Computed values

## AlGa2N3 in Imm2, +1% biaxial strain in the (001) plane
PBEsol results
static dielectric constant: 9.9

## Zn3SeTe2 in I-4m2, +2.4% uniaxial strain parallel to [001]
PBEsol results
remark: doubtful
static dielectric constant: 11.5

## calcium fluoride (CaF2) in P42/mnm
PBE results
static dielectric constant: 6.7
measured: CaF2 (Fm-3m): static permittivity 6.7

## lithium gallium sulfide (LiGaS2) in P-3m1
PBEsol results
static dielectric constant: 20.8

## sodium magnesium arsenide (NaMgAs) in P4/nmm, (001) biaxial strain, ε = -0.75%
PBEsol results
remark: doubtful
static dielectric constant: 17.0

## wurtzite AlSb
PBEsol results
remark: doubtful
static dielectric constant: 12.9
measured: AlSb (F-43m): static permittivity 12.04

## NaCuH2Se2 in C2
PBEsol results
static dielectric constant: 7.6

## lanthanum yttrium oxide (LaYO3) in P3m1, (0001) biaxial strain, ε = +1%
PBEsol results
static dielectric constant: 22.8
measured: LaYO3 (Pnma): static permittivity 29 (film, La2O3 and Y2O3 combined 1:1)